Computed values

compound & space group & observed & theory & remark & result \\
\hline
LiFePO4 & Pnma & ordered moment = 4.09 μB (olivine, orthorhombic, for Fe, quoted from earlier work), saturation moment per atom = 0.6286 μB (orthorhombic olivine, single crystal, in a saturating field, 5 K, pulsed-field magnetization) & r2SCAN+U & - & maximum local moment m$_{max}$ 3.46 Bohr magnetons; magnetization 0.00 T; energy gain of the FM state over the most stable alternative spin configuration -13 meV per magnetic atom \\
Co6 Ga5 Zn1 & P$\bar{3}$m1 & - & r²SCAN & - & maximum local moment m$_{max}$ 0.95 Bohr magnetons; magnetization 0.00 T; Fermi-level spin polarization magnitude 0.00 %; energy gain of the FM state over the most stable alternative spin configuration -38 meV per magnetic atom \\
Nb1 S48 Ti10 V17 & C2/m & - & r²SCAN & the magnetic order is undecided & maximum local moment m$_{max}$ 1.83 Bohr magnetons; magnetization 0.28 T; Fermi-level spin polarization magnitude 100 %; energy gain of the FM state over the most stable alternative spin configuration 1.7 meV per magnetic atom \\
Cu1 Ga2 In2 O7 & P6$_{3}$/mmc & - & r²SCAN & the magnetic order is undecided & maximum local moment m$_{max}$ 0.78 Bohr magnetons; magnetization 0.00 T; Fermi-level spin polarization magnitude 0.00 %; energy gain of the FM state over the most stable alternative spin configuration 0.0 meV per magnetic atom \\
Cr4 La7 O24 Ru4 Sr1 & P1 & - & r²SCAN & the magnetic order is undecided & maximum local moment m$_{max}$ 2.34 Bohr magnetons; magnetization 0.12 T; energy gain of the FM state over the most stable alternative spin configuration -26 meV per magnetic atom \\
Al3 Co1 Nb2 & R$\bar{3}$m & - & r²SCAN & - & maximum local moment m$_{max}$ 1.19 Bohr magnetons; magnetization 0.00 T; Fermi-level spin polarization magnitude 0.00 %; energy gain of the FM state over the most stable alternative spin configuration -32 meV per magnetic atom \\
Be2MnN2 & P-3m1 & - & r²SCAN & - & maximum local moment m$_{max}$ 4.05 Bohr magnetons; magnetization 0.00 T; energy gain of the FM state over the most stable alternative spin configuration -179 meV per magnetic atom \\
Ce4 Gd1 Rb7 S12 & P2/m & - & r2SCAN+rVV10 & the magnetic order is undecided & maximum local moment m$_{max}$ 6.97 Bohr magnetons; magnetization 0.15 T; energy gain of the FM state over the most stable alternative spin configuration 0.0 meV per magnetic atom \\
As2 Pa1 Y1 & R$\bar{3}$m & - & r²SCAN & - & maximum local moment m$_{max}$ 0.91 Bohr magnetons; magnetization 0.00 T; Fermi-level spin polarization magnitude 0.00 %; energy gain of the FM state over the most stable alternative spin configuration -14 meV per magnetic atom \\
Fe6 Ni1 O24 Rh1 Sr8 & P4/mmm & - & r²SCAN & - & maximum local moment m$_{max}$ 3.19 Bohr magnetons; magnetization 0.69 T; Fermi-level spin polarization magnitude 62 %; energy gain of the FM state over the most stable alternative spin configuration 22 meV per magnetic atom \\
Ag6 As6 Gd1 Li1 O24 Sr4 & P$\bar{1}$ & - & r²SCAN & the magnetic order is undecided & maximum local moment m$_{max}$ 6.86 Bohr magnetons; magnetization 0.13 T; energy gain of the FM state over the most stable alternative spin configuration 0.0 meV per magnetic atom \\
In16OsMo7O48 & Cmmm & - & r2SCANh & - & maximum local moment m$_{max}$ 0.91 Bohr magnetons; magnetization 0.03 T \\